According to SevenNet-0 (machine-learned potential), GaIn7N8 (Pmm2) has a VRH shear modulus G of 51.47 GPa, an aggregate Young's modulus Y (VRH) of 134.9 GPa, an isotropic Poisson ratio (VRH) of 0.310, a Vickers hardness H_V from an empirical formula of 7.772 GPa, a polycrystalline P-wave velocity of 5.343 km/s and a transverse elastic wave velocity in the polycrystal of 2.803 km/s.
At the DFT-LDA level, Si5Ge3Sn2 (R3m) (-1.2% uniaxial strain along [0001]) shows a calculated bandgap energy of 0.00 eV.
According to DFT-LDA, RbMgF3 (Pm-3m) has an electron effective mass m* of 0.46 m_e.
According to DFT (PBE), Na2ZnGeO4 (Pmm2) has a volume per atom of 11.1 Å³ per atom. Measurements on Na2ZnGeO4 (Pc) find a volume of 13.26 Å³/atom (diffraction).
At the DFT (PBE) level, CdZn3S2Se2 (P3m1) (remark: doubtful) shows a mean clamped-ion dielectric constant of 6.837.
At the PET-OMAD-S (machine-learned potential) level, Ta2WN3 (P-62m) shows a softest optical mode frequency at q = 0 (negative if unstable) of 149.9 cm^-1.
According to r2SCAN meta-GGA, SrMn2As2 (P-3m1) (on the lattice of SrMn2P2) has a magnetic moment per atom of 1.09 μB/atom.
At the DFT (PBEsol) level, Co5Al2Cu (P3m1) shows a magnetic moment per atom of 0.82 μB/atom.
According to GW (G0W0 from PBE), InGaAlP3 (Cm) (+1.5% biaxial strain in the (100) plane) has a calculated E_g^dir of 1.995 eV.
At the DFT-LDA level, body-centered cubic nickel shows a volume per atom of 10.1 Å³ per atom. Measurements on Ni (Fm-3m) find a volume of 10.94 Å³/atom (293 K, diffraction).
According to r²SCAN+D3(BJ), VCl2I2 (Cmmm) has a calculated bandgap energy of 0.45 eV.
At the vdW-DF-cx level, NbMoTe4 (P-6m2) shows an electronic density of states near the Fermi level (within about 0.2 eV) of 0.563 states/eV per atom.
At the PBE+D3(BJ) level, MoS2 (R-3m) shows a calculated bandgap energy of 0.00 eV.
At the PBE+U level, LiSiVO5 (P2_1/m) shows a magnetic moment per atom of 0.00 μB/atom.
According to DFT (PBE), beta-strontium disilicide (I4_1/amd) (+0.75% biaxial strain in the (001) plane) has an electronic density of states near the Fermi level (within about 0.2 eV) of 0.301 states/eV per atom, an energy relative to the unstrained structure of 0.776 meV per atom and a half-trace of the in-plane stress tensor (compression negative) of 0.749 GPa.
At the r2SCAN meta-GGA level, rock-salt zirconium(III) nitride shows a volume per atom of 12.1 Å³ per atom. Experimentally, it has a volume of 11.99 Å³/atom (diffraction).
According to DFT (PBE), Mg2Zn3O5 (Imm2) (-3% uniaxial strain along [100]) (remark: doubtful) has a hole effective mass (harmonic mean over directions) of 0.775 m_e.
According to DFT (PBE), Fe7Co (Pmmm) (remark: doubtful) has a unit cell dimension a of 2.437 angstrom, a lattice parameter b of 3.626 angstrom, a c-axis lattice parameter of 9.757 angstrom, a crystallographic density D_x of 8.666 g/cc and an average nearest-neighbor distance of 2.423 angstrom.
According to DFT-LDA, Ba3HfSn2O9 (P4/mmm) has a calculated bandgap energy of 1.22 eV.
According to HSE06@PBE, AlB5N6 (P3m1) (+1% uniaxial strain along [1-100]) has a calculated bandgap energy of 4.78 eV.
According to SevenNet-l3i5 (machine-learned potential), CdIn2GeO6 (R3) (remark: without LO-TO splitting) has a highest-frequency Γ mode without LO–TO splitting of 609 cm^-1.
At the DFT (PBE) level, TmTb2CrNi2 (Pnma) shows a formation energy per atom of -0.18 eV per atom.
At the HSEsol level, SrMnCO2 (Pmmm) (+2% uniaxial strain along [100]) shows a magnetic moment per atom of 0.00 μB/atom.
At the DFT (PBEsol) level, Ga2S2Te (I4_1md) (+1.2% biaxial strain in the (001) plane) shows a strain component in the direction normal to (001) of -0.604 %.
According to DFT (PBE), MnHg2Pb2 (Fmmm) has a magnetic moment per atom of 0.53 μB/atom.
At the HSE06 hybrid DFT level, GaN (gallium mononitride) (P-6m2) shows a calculated E_g^dir of 2.716 eV. When GaN (hexagonal, P63mc) is measured, the band gap is 3.4 eV.
At the PET-OMAD-S (machine-learned potential) level, TiTaSiGe (Pmm2) shows a formation energy per atom of -0.42 eV per atom.
According to DFT (PBEsol), KLiTa2O6 (R3) (remark: doubtful) has a hole effective mass (harmonic mean over directions) of 1.943 m_e.
At the mBJ level, Zn2HfGeO6 (R3) shows an electron effective mass m* of 0.40 m_e.
According to DFT (PBE), Si3Sb4 (P6_3/m) has a volume per atom of 32.9 Å³ per atom.
According to DFT (PBEsol), Ga3P2As (I-4m2) (on the lattice of In3P2As) has a bulk elastic modulus of 21 GPa.
According to PET-OMat-S (machine-learned potential), V2WTi (Fm-3m) has a formation energy per atom of 0.00 eV per atom.